{"formula": "ErLiO2", "sg": "#141", "xc": "r2SCAN", "depth of the self-trapped hole's level [eV]": 1.55, "hole self-trapping energy [eV]": 0.39}
{"formula": "Al6C4MgO4Si", "sg": "#6", "xc": "r2SCAN", "formation energy [eV/atom]": -1.48}
{"formula": "KCl3", "sg": "C2/m", "xc": "r²SCAN+rVV10", "formation energy [eV/atom]": -1.24}
{"formula": "AlBi2GeZr2", "sg": "#115", "xc": "r2SCAN", "volume [Å³/atom]": 22.7}
{"formula": "sodium selenate (Na2SeO4)", "sg": "#70", "xc": "r2SCAN", "volume [Å³/atom]": 13.8, "experiment": "volume = 13.94 Å³/atom (diffraction)"}
{"formula": "Al3Ni5Si7", "sg": "#5", "xc": "BEEF-vdW", "volume [Å³/atom]": 13.8}
{"formula": "lead metasilicate (PbSiO3)", "sg": "#62", "xc": "HSE06", "calculated least direct gap [eV]": 4.72}
{"formula": "Ca2CdF6", "sg": "Immm", "xc": "r2SCAN", "hole self-trapping energy [eV]": 1.41, "depth of the self-trapped hole's level [eV]": 3.99}
{"formula": "AcRh", "sg": "#225", "xc": "r²SCAN+rVV10", "volume [Å³/atom]": 26.5}
{"formula": "CaLiPtSn(331) surface", "sg": "#216", "xc": "r2SCAN", "surface energy [J/m2]": 0.68}
{"formula": "B4Co4HfMg2", "sg": "#139", "xc": "r2SCAN", "volume [Å³/atom]": 10.8}
{"formula": "HfO2: monoclinic HfO2 with 4 O added, structure 783c5f", "xc": "Our DFT code (PBEsol)", "energy from the start [eV]": -0.64}
{"formula": "Si: silicon with 1 As added and 3 Si removed, in charge state −1, structure 7729cd", "xc": "Our DFT code (PBEsol)", "energy from the start [eV]": -0.75}
{"formula": "thorium tritelluride (ThTe3)", "sg": "#11", "xc": "r²SCAN+rVV10", "calculated least direct gap [eV]": 0.77}
{"formula": "SrGaGeH", "sg": "P3m1", "xc": "r²SCAN+rVV10", "magnetic moment [μB/atom]": 0.00}
{"formula": "RbLaPt4", "sg": "R-3m", "case": "(0001) surface", "xc": "r²SCAN+rVV10", "surface energy [J/m2]": 0.72}
{"formula": "ZnHTe", "sg": "P3m1", "xc": "HSE06", "calculated band gap [eV]": 2.11}
{"formula": "GaN: the GaN(10−10) surface with 2 Cl and 1 H added, structure 54b3a6", "xc": "Our DFT code (PBEsol)", "energy from the start [eV]": 0.00}
{"formula": "Si with 45% Ge, doped with 10^19.87 cm⁻³ B, grown at 900 °C with 10^0 bar of hydrogen, annealed at 625 °C", "xc": "VASP (PBEsol with hybrid band edges)", "remark": "an upper limit", "log10 of the compensating charge per cm³": 12}
{"formula": "Ga3Li3Mg2O8", "sg": "#166", "xc": "HSE06", "calculated band gap [eV]": 5.96}
{"formula": "cesium platinide (Cs2Pt)", "sg": "#194", "xc": "PBE", "density [g/cm³]": 6.33, "energy above competing phases [meV/atom]": 58, "cohesive energy [eV/atom]": 2.31}
{"formula": "AlIrLa(101) surface", "sg": "#62", "xc": "learned potential, on a structure that it relaxed and DFT didn't", "adsorption energy of H by a learned potential, on a structure that it relaxed and DFT didn't [eV]": -0.71, "adsorption energy of CH3 by a learned potential, on a structure that it relaxed and DFT didn't [eV]": 0.10, "adsorption energy of H less that of CH3 by a learned potential, on a structure that it relaxed and DFT didn't [eV]": -0.81}
{"formula": "YZrRe4", "sg": "P-3m1", "case": "(0001) surface, another cut", "xc": "PBE", "surface energy [J/m2]": 2.18}
{"formula": "hP12-tungsten diboride", "sg": "#194", "xc": "r2SCAN", "volume [Å³/atom]": 9.1, "experiment": "volume = 8.91 Å³/atom (diffraction)"}